Formula; Space group; Case; Method; Remark; Calculated band gap [eV]; observed
YLaO₃; P3m1, trigonal; +1.5% uniaxial strain along [0001]; GGA-PBEsol; -; 4.02; -
Al₃P₂As; Imm2, orthorhombic; -0.75% uniaxial strain along [001]; GGA-PBE; -; 1.51; -
C14 Al₂Hf; -; +3% biaxial strain in the (0001) plane, other dimensions held; SCAN; -; 0.00; -
Sb₂AlGaN₄; Pm, monoclinic; -; GGA-PBE; -; 0.52; -
In₂YLaO₆; P3m1, trigonal; at 6 GPa; r²SCAN; -; 2.13; -
Ti₄MgO₈; R-3m, rhombohedral; -; GGA-PBE; -; 0.00; -
ZrPtS2Se2; P-3m1; +2.25% shear strain between [1-100] and [11-20]; r2SCAN+D3(BJ); -; 0.00; -
ReMoW₂S₈; P3m1, trigonal; +4.5% shear strain between [1-100] and [0001]; r2SCAN+rVV10; -; 0.00; -
GaIn₂As₃; Imm2, orthorhombic; +2% biaxial strain in the (001) plane; PBE0; doubtful: the step to a band edge, which was taken from another method's bands, may not hold here; 0.62; -
α-quartz GeO₂; P3₂21, trigonal; -; HSE06+D3(BJ); -; 5.34; band gap 6.6 eV (hexagonal, quartz type)
Hf4ZrS2Se8; P-3m1; at 1.5 GPa; HSE06@PBE; -; 0.90; -
AlLaO₃; P6₃/mmc, hexagonal; -; GGA-PBE; -; 3.49; AlLaO3 (amorphous): band gap 5.6 eV
Al₆P₅As; P-4m2, tetragonal; at 3 GPa; GGA-PBE; -; 1.40; -
Al₂InAs₃; P3m1, trigonal; +2.4% uniaxial strain along [0001]; PBE+D3(BJ); -; 0.57; -
GeC₃O₈; C2, monoclinic; -; GGA-PBEsol; -; 4.20; -
Au₂Br₃; R-3c, rhombohedral; -; PBE+D4; -; 0.00; -
cubic Cu₂Se; -; -; PBEsol0; doubtful: the run may have ended in a false, metastable or unconverged electronic or spin state; 0.58; band gap 1.2 eV (fluorite, 300 K, direct, uncertain)
Ba2ScTaO6; P4/mmm; on the lattice of Ba2AlTaO6; TPSS; -; 1.04; unstrained Ba2ScTaO6 (Fm-3m): band gap 4.66 eV (powder, diffuse reflectance)
TiO₂; P4₂/nmc, tetragonal; on the lattice of HfO2; PBE0; -; 3.87; unstrained TiO2 (phase not stated): band gap 3.05 eV (above 800 K)
GaTlSeTe; P-6m2, hexagonal; -1.5% uniaxial strain along [1-100]; HSE; doubtful: the step to a band edge, which was taken from another method's bands, may not hold here; 0.00; -
SnGeSi; Imm2, orthorhombic; +0.8% biaxial strain in the (100) plane; GGA-PBEsol; -; 0.00; -
AgH₄SbO₄; P2/m, monoclinic; -; vdW-DF2; -; 0.94; -
TiMg₂GeO₆; R3, rhombohedral; -2.4% biaxial strain in the (10-10) plane, other dimensions held; PBE+U; -; 3.71; -
KAlMo2O8; P-3m1; -; GW (G0W0@PBE); -; 6.50; -
Ga₃InSb₄; Amm2, orthorhombic; -; r²SCAN; -; 0.00; Ga0.75In0.25Sb (alloy, F-43m): band gap 0.5 eV (polycrystal, 300 K, electrical and optical)
GeSi₁₅; Amm2, orthorhombic; +1.5% biaxial strain in the (010) plane, other dimensions held; revTPSS; -; 0.53; -
WMoO6; P4/mmm; -; r²SCAN; -; 0.15; -
Cu₄ZrLu₂Ca; R-3m, rhombohedral; +1.5% uniaxial strain along [0001]; GGA-PBE; -; 0.00; -
BiAlO₄; P3₂21, trigonal; -; r²SCAN; -; 1.66; -
zinc-blende BeSe; F-43m; -; GW (G0W0@PBE); -; 3.81; band gap 4.3 eV (adamantine, 300 K)
GaCsS₂-mC16; C2/c, monoclinic; +0.5% uniaxial strain along [010]; HSE06@PBE; -; 4.03; -
MoNbSe₂Te₂; P3m1, trigonal; -; GGA-PBE; -; 0.00; -